{"formula": "InAl4P3As2", "sg": "R3m", "case": "under an applied pressure of 1.5 GPa", "xc": "DD-RSH-CAM+SOC", "calculated smallest direct gap [eV]": 2.675}
{"formula": "Rb3ClBr2", "sg": "P-3m1", "case": "at the lattice parameters of Cs3ClBr2", "xc": "hybrid DFT (HSE06)", "calculated smallest direct gap [eV]": 5.079}
{"formula": "SnGe12Si3", "sg": "P3m1", "xc": "hybrid DFT (HSE06)", "calculated smallest direct gap [eV]": 0.153}
{"formula": "Cd4MgHgSe5Te", "sg": "Cm", "xc": "AM05", "calculated smallest direct gap [eV]": 0.370}
{"formula": "SiP", "sg": "R3m", "case": "under an applied pressure of 2 GPa", "xc": "HSE12s", "calculated smallest direct gap [eV]": 2.570, "observed": "SiP (Cmc21) at ambient pressure: band gap = 1.71 eV"}
{"formula": "In3GaP3Sb", "sg": "R3m", "case": "+3% uniaxial strain along [1-100]", "xc": "hybrid DFT (HSE06)", "calculated smallest direct gap [eV]": 0.534, "energy relative to the unstrained cell [meV/atom]": 7.002, "uniaxial stress, positive in tension [GPa]": 2.845}
{"formula": "Cd2ZnO3", "sg": "Cc", "case": "under an applied pressure of 5 GPa", "xc": "r²SCAN+D4", "calculated smallest direct gap [eV]": 0.162}
{"formula": "Rb2LuScS4", "sg": "P-3m1", "xc": "hybrid DFT (HSE06)", "calculated smallest direct gap [eV]": 3.767}
{"formula": "Cs4Zn2SnSi", "sg": "Amm2", "xc": "DFT-PBEsol", "calculated smallest direct gap [eV]": 0.471}
{"formula": "Ba3SiSe5", "sg": "I4/mcm", "xc": "DFT-PBEsol", "calculated smallest direct gap [eV]": 1.505, "observed": "Ba3SiSe5 (orthorhombic, Pnma): band gap = 2.58 eV"}
{"formula": "Y4S2TeSeH4", "sg": "C2/m", "case": "at the lattice parameters of La4S2TeSeH4", "xc": "SCAN", "calculated smallest direct gap [eV]": 2.170}
{"formula": "HfPtTi2S8", "sg": "P3m1", "xc": "LC-ωPBE", "calculated smallest direct gap [eV]": 5.515}
{"formula": "Pb3Bi2S6", "sg": "R-3m", "xc": "DD-r²SCANH+SOC", "calculated smallest direct gap [eV]": 0.674}
{"formula": "palmierite-type Sr3V2O8", "xc": "hybrid DFT (HSE06)", "calculated smallest direct gap [eV]": 5.555, "observed": "band gap = 3.45 eV (powder, 295 K, UV-visible diffuse reflectance)"}
{"formula": "CuPt-ordered InAlP2", "sg": "R3m", "case": "at 1 GPa", "xc": "hybrid DFT (HSE06)", "calculated smallest direct gap [eV]": 2.504, "observed": "Al0.5In0.5P (alloy, F-43m): smallest direct gap = 2.69 eV (film, 5 K)"}
{"formula": "GeSi7", "sg": "Cm", "case": "-1.6% biaxial strain parallel to (001)", "xc": "hybrid DFT (HSE06)", "calculated smallest direct gap [eV]": 1.504, "energy relative to the unstrained cell [meV/atom]": 6.677, "mean in-plane stress, positive in tension [GPa]": -3.331}